compound; space group; case; method; result; experiment
orthorhombic WMo3S6Te2; Imm2; under biaxial strain of +3% in the (010) plane; DFT-HSE06; theoretical minimum direct energy gap 0.600 eV; -
Sn4O7Te; Pmm2; -; DFT-PBEsol; "ρ_calc 6.521 g/cm^3; mean nearest-neighbour distance 2.131 Å; a-axis lattice constant 3.285 Å; cell parameter along the b axis 3.936 Å; c-axis length 14.07 Å; Sn-site bond distance averaged over the first neighbor shell 2.179 Å"; -
rhombohedral ScNbPTe2; R3m; -; PBE+D3(BJ); mean density of states in a window of roughly ±0.2 eV centred on EF 0.686 states/eV per atom; -
tetragonal NaMgSb; P4/nmm; under biaxial strain of -2.4% in the (001) plane; SevenNet-l3i5 (machine-learned potential); V/N 27 Å^3/atom; unstrained NaMgSb (P4/nmm): volume 27.57 Å³/atom (diffraction)